Simulation summary

At the r2SCAN level, Ag substituting for Mo in cubic perovskite BaMoO3 [Pm-3m] (1 in 8) shows a lattice constant a of 4.081 Å, a mean distance from the doped site to its 6 nearest neighbours of 2.235 Å and a change in volume per atom of 3.282 %.
According to r²SCAN+rVV10, the neutral Te vacancy (site 2 of 6) in Cd3HgZn2Te6 [P1] (36 atoms/cell) has a calculated widest gap near the Fermi level of 1.283 eV and a calculated gap between filled and empty levels of 1.283 eV.
According to r2SCAN, the (100) facet of LaMn2SiN [Cmcm] (slab thickness = 3.8 Å) (remark: not the ground state; doubtful) has a work function of 3.07 eV.
According to r²SCAN+rVV10, Ge-site Mg in germanium disulfide [I-42d] (on 1 of 10 sublattice sites) has a net spin moment of the cell of 2 μB and a largest spin moment on one atom of 0.218 μB.
At the PBEsol level, Ti-site Zr (8-fold site) in Ti5Rh3 [P6_3/mcm] (on 1 of 20 sublattice sites) shows a density of states within about 0.4 eV of the Fermi level of 1.151 states/eV per atom.
At the MACE-MPA-0 (machine-learned potential) level, Nb6TaMo4Ti [Immm] shows a volume of 17.1 Å³ per atom.
According to MS-B86bl, RhNi3 [Pm-3m] (remark: doubtful: it includes the strain energy of another functional's geometry) has an energy of formation of 0.04 eV per atom.
According to mBEEF, In-site Pb in TaNbIn [I4mm] (on 1 of 9 sublattice sites) has a density of states within about 0.4 eV of the Fermi level of 0.720 states/eV per atom.
Measurements on undoped YTaO4 (C2/c) find an optical gap of 5.0 eV (single crystal, absorption edge from Tauc plots of polarized transmittance). According to SOGGA11-X, Lu substituting for Y in M-YTaO4 [C2/c] (1 in 4) has a calculated widest gap near the Fermi level of 7.923 eV and a calculated gap between filled and empty levels of 7.923 eV.
At the r2SCAN level, N-site As (next to 5 In and 1 Sc) in ScInN2 [Pmma] (on 1 of 16 sublattice sites) shows a substitution energy of 3.27 eV.
At the HSEsol level, the (010) facet of PbCd2ZnSe4 [Cm] (slab thickness = 6.4 Å) shows a calculated band gap of 2.28 eV.
According to HSE06, a neutral Ir interstitial in La2Ir4GeSi3 [P-4m2] (30-atom cell, from the pure elements) (remark: doubtful: it includes the strain energy of another functional's geometry) has a defect formation energy of 1.99 eV.
At the AM05 level, TiMo11 [C2/m] shows a density of states within about 0.4 eV of the Fermi level of 0.569 states/eV per atom.
According to r2SCAN, Hf3Ti5Co4Au4 [Cm] has a calculated band gap of 0.00 eV.
According to vdW-DF-cx, TiIrAl2 [I-4m2] has a density of states within about 0.2 eV of the Fermi level of 0.462 states/eV per atom and a mean Fermi velocity of 4.402 10⁵ m/s.
At the r²SCAN+SOC level, Te substituting for Se in Sc5Se4 [I4/m] (1 in 12) (remark: doubtful: it includes the strain energy of another functional's geometry) shows a substitution energy of 0.96 eV.
According to SevenNet-0 (machine-learned potential), the (100) surface of Sc4Ru3Co [I4/mmm] (6.7 Å film) has a surface energy of 1.76 J/m².
According to r2SCAN, Hg2Ge2P3As [C2] has a lattice constant a of 12.41 Å, a lattice constant b of 5.775 Å and a lattice constant c of 5.806 Å.
At the r2SCAN level, the (100) facet of HgZn4STe4 [Imm2] (slab thickness = 4.3 Å) shows an electron affinity of 3.22 eV.
At the PBEsol level, the (110) facet of BeCN2 [I-42d] (slab thickness = 5.4 Å) shows a surface energy of 0.30 J/m².
At the r2SCAN level, neutral Ar in an interstitial position in RaThN2 [P6_3/mmc] (32 atoms/cell) shows a largest shift of a host atom of 0.374 Å.
According to r²SCAN+SOC, CsCaSbBr6 [P312] (remark: doubtful: it includes the strain energy of another functional's geometry) has an energy of formation of -1.66 eV per atom.
At the PET-OMAD-S (machine-learned potential) level, In5NAs3Sb [Cm] shows a volume of 26.2 Å³ per atom.
According to MACE-MPA-0 (machine-learned potential), SrZn3 [R-3m] has an elastic constant C44 of 16.82 GPa, a Poisson's ratio (Hill average) of 0.273, a longitudinal speed of sound in a polycrystal of 3.740 km/s, a transverse speed of sound in a polycrystal of 2.090 km/s and an elastic Debye temperature of 241.8 K.